* tetragonal MgAg₆ [I4/mmm, No. 139], under uniaxial strain of +0.5% in the [100] direction: vdW-DF-cx average volume per atom 17.3 Å3/atom
* tetragonal ZrGeO₄ [I4̄m2, No. 119], under an applied pressure of 2 GPa: rigid-ion Morse (force field) (remark: doubtful: it relaxed to a cell whose proportions differ from the given one's by over 8%) average volume per atom 12.2 Å3/atom [lab value: ZrGeO4 (I41/a) at ambient pressure: volume 10.41 Å³/atom (diffraction)]
* hexagonal SnGe [P6₃mc, No. 186], under an applied pressure of 4.5 GPa: GGA-PBE average volume per atom 27.6 Å3/atom
* rhombohedral SnPbSeTe [R3m, No. 160]: rVV10 average volume per atom 32.1 Å3/atom
* Mg2Zn3O5 [R3m], -1% biaxial strain in the (10-10) plane: GGA-PBEsol average volume per atom 11.7 Å3/atom
* hexagonal MoWN₂ [P6̄m2, No. 187], (101̄0) biaxial strain, ε = +2.4%: PET-MAD-S 1.6 (machine-learned potential) average volume per atom 10.4 Å3/atom
* V4ZnC3 [P63/mmc]: GGA-PBE average volume per atom 10.6 Å3/atom
* SnSi5C4Ge2 [P3m1]: GGA-PBE average volume per atom 14.9 Å3/atom
* Sr3SnTi2O9 [P4/mmm]: GGA-PBEsol average volume per atom 12.6 Å3/atom
* hexagonal WPCl [P6̄m2, No. 187], under an applied pressure of 1 GPa: LDA average volume per atom 16.2 Å3/atom
* rhombohedral ZnSiP₂ [R3m, No. 160]: rev-vdW-DF2 average volume per atom 19.3 Å3/atom
* rhombohedral WTiC₂ [R3̄m, No. 166]: PET-OMat-S (machine-learned potential) average volume per atom 10.3 Å3/atom
* tetragonal MoGeSi [I4mm, No. 107]: MACE-MPA-0 (machine-learned potential) average volume per atom 14.5 Å3/atom
* trigonal PtS₂ [P3̄m1, No. 164]: LDA average volume per atom 16.7 Å3/atom [lab value: volume 18.26 Å³/atom (diffraction)]
* HgV3O7 [R-3]: PBE+U average volume per atom 13.6 Å3/atom
* hexagonal HfNbN₂ [P6̄m2, No. 187]: SevenNet-0 (machine-learned potential) average volume per atom 11.3 Å3/atom
* hexagonal ZrHfInC [P6̄m2, No. 187]: r²SCAN average volume per atom 18.0 Å3/atom
* orthorhombic Ni₂GeSi [Pmn2₁, No. 31], under uniaxial strain of -1.5% in the [100] direction: GGA-PBE average volume per atom 13.0 Å3/atom
* tetragonal Ba₂RuTaO₆ [P4/mmm, No. 123]: GGA-PBEsol average volume per atom 13.1 Å3/atom
* trigonal MgZn₅O₆ [P31m, No. 157]: SevenNet-l3i5+D3(BJ) (machine-learned potential) average volume per atom 12.1 Å3/atom
* tetragonal KLiTe [P4/nmm, No. 129]: GGA-PBEsol average volume per atom 29.1 Å3/atom [lab value: volume 30.12 Å³/atom (diffraction)]
* trigonal SnSi₄C₅ [P3m1, No. 156], under uniaxial strain of +2% in the [11̄00] direction: GFN1-xTB (tight binding) average volume per atom 11.8 Å3/atom
* hexagonal K₅CuSe₃ [P6̄2m, No. 189], (0001) biaxial strain, ε = -0.75%: PET-OMat-S (machine-learned potential) average volume per atom 35.9 Å3/atom
* MnP-type PtSi, (001) biaxial strain, ε = +2.4%: GGA-PBE average volume per atom 15.8 Å3/atom [lab value: unstrained PtSi (Pnma): volume 14.95 Å³/atom (diffraction)]